{"compound": "ordered In₀.₅Ga₀.₅P", "space_group": "P3m1, trigonal", "method": "SevenNet-l3i5 (machine-learned potential)", "bulk modulus [GPa]": 60}
{"compound": "Ni3GeSi2", "space_group": "Pm", "method": "SevenNet-0 (machine-learned potential)", "bulk modulus [GPa]": 177}
{"compound": "ordered Al₀.₂₅Ga₀.₇₅BNP", "space_group": "P6̄m2, hexagonal", "method": "PET-OMAD-S+D3(BJ) (machine-learned potential)", "bulk modulus [GPa]": 108}
{"compound": "ordered NaLiS₀.₅Se₀.₅", "space_group": "R3m, rhombohedral", "method": "SevenNet-0 (machine-learned potential)", "bulk modulus [GPa]": 28}
{"compound": "yttrium hexaboride", "space_group": "Pm3̄m, cubic", "method": "PET-MAD-S 1.6 (machine-learned potential)", "bulk modulus [GPa]": 164, "measured": "bulk modulus 165.9 GPa (cubic CaB6-type, 300 K, synchrotron X-ray diffraction in diamond anvil cell)"}
{"compound": "GaAl6PAs6", "space_group": "Cm", "method": "GFN1-xTB (tight binding)", "bulk modulus [GPa]": 66}
{"compound": "antimony", "space_group": "Pm3̄m, cubic", "method": "DFT (PBE)", "bulk modulus [GPa]": 54, "measured": "Sb (R-3m): bulk modulus 40.4 GPa (piston-cylinder compression)"}
{"compound": "niobium mononitride", "space_group": "I4₁md, tetragonal", "method": "MACE-MPA-0 (machine-learned potential)", "bulk modulus [GPa]": 355, "measured": "NbN (hexagonal epsilon-NbN, P63/mmc): bulk modulus 373.3 GPa (ceramic, 300 K, ultrasonic interferometry)"}
{"compound": "In₃Ag₅O₄", "space_group": "C2/m, monoclinic", "method": "SevenNet-0 (machine-learned potential)", "bulk modulus [GPa]": 46}
{"compound": "Al2TaNbO8", "space_group": "Cm", "method": "PET-OMat-S (machine-learned potential)", "bulk modulus [GPa]": 177}
{"compound": "ordered In₀.₈Al₀.₂P₀.₆As₀.₄", "space_group": "R3m, rhombohedral", "method": "PET-OMat-S (machine-learned potential)", "bulk modulus [GPa]": 57}
{"compound": "Co₆PbSb", "space_group": "P4/mmm, tetragonal", "method": "MACE-MPA-0 (machine-learned potential)", "bulk modulus [GPa]": 162}